Calculated properties

GGA-PBEsol run on ZrGe2 (space group Cmcm) finished: mean atomic volume = 18 Å3/atom; vs experimental value: volume 17.78 Å³/atom (diffraction)
HSE run on CdHgMg4S2Te3Se (space group Cm, monoclinic), (1+1) SL finished: mean atomic volume = 29 Å3/atom
GGA-PBEsol run on VWBC (space group Pmm2, orthorhombic), (2+2) SL finished: mean atomic volume = 10 Å3/atom
GGA-PBEsol run on W6SnPb (space group F4132), 2 + 2 superlattice finished: mean atomic volume = 17 Å3/atom
GGA-PBEsol run on Ti4NiPt (space group P4/mmm, tetragonal), (1+1) SL finished: mean atomic volume = 15 Å3/atom
SevenNet-l3i5 (machine-learned potential) run on PrNi2In (space group Pmma, orthorhombic) finished: mean atomic volume = 19 Å3/atom
r²SCAN run on MoAsP (space group Pmc21, orthorhombic), (1+1) SL finished: mean atomic volume = 16 Å3/atom
HISS+SOC run on SrInBi2 (space group P4/mmm, tetragonal) finished: mean atomic volume = 32 Å3/atom